Simulation summary

Formula, Space group, System, lab value, Theory, Remark, Result
Al2O3, R-3, -, Al2O3 (R-3c): volume 8.48 Å³/atom (diffraction), CHGNet 0.3.0 (machine-learned potential), -, V/N 9.2 Å³/atom
TiHfCN, P4/mmm, -, -, GGA-PBE, -, bulk modulus B 258 GPa
LiRhAl2, Fm-3m, -, -, GGA-PBE, -, calculated band-gap energy 0.00 eV
CoCl2, -, "nanosheet, biaxially strained in plane by +1.2%", -, GGA-PBE, -, EA 5.94 eV
AlB2P3, Cmcm, at 4 GPa, -, LDA, -, calculated band-gap energy 0.00 eV
Ba3Sr2Cr5O15, Cmmm, -, -, PBE+U, -, highest spin magnetic moment among all atomic sites 2.220 Bohr magnetons
Sn2SSe, R-3m, -0.5% equibiaxial strain in (11-20), -, LAK, -, energy relative to the unstrained structure 0.397 meV atom⁻¹; mean in-plane stress σ∥ (positive = tensile) -0.463 GPa
GaAl3N4, P-43m, -, -, PET-OMat-S (machine-learned potential), -, bulk modulus B 186 GPa
TaSiCSn, Pmm2, -1% uniaxial deformation along [001], -, r²SCAN, doubtful, mean Fermi speed 3.137 10⁵ m/s
TiPt4Te6Se4, P3m1, +1.2% biaxial strain in the (0001) plane, -, rev-vdW-DF2, doubtful, DOS within ~0.4 eV of EF 0.391 states/eV per atom
Mo3Al5, Pmmm, at the lattice parameters of Ti3Al5, -, GGA-PBEsol, -, mean NN distance 2.716 Å; avg. NN distance at the Mo site (12 neighbors) 2.818 Å
BiI3, P-3, +1.2% equibiaxial strain in (0001), "unstrained BiI3 (R-3): smallest direct gap 1.96 eV (single crystal, spectroscopic ellipsometry)", PBE+D3(BJ), -, calculated Eg^dir 2.409 eV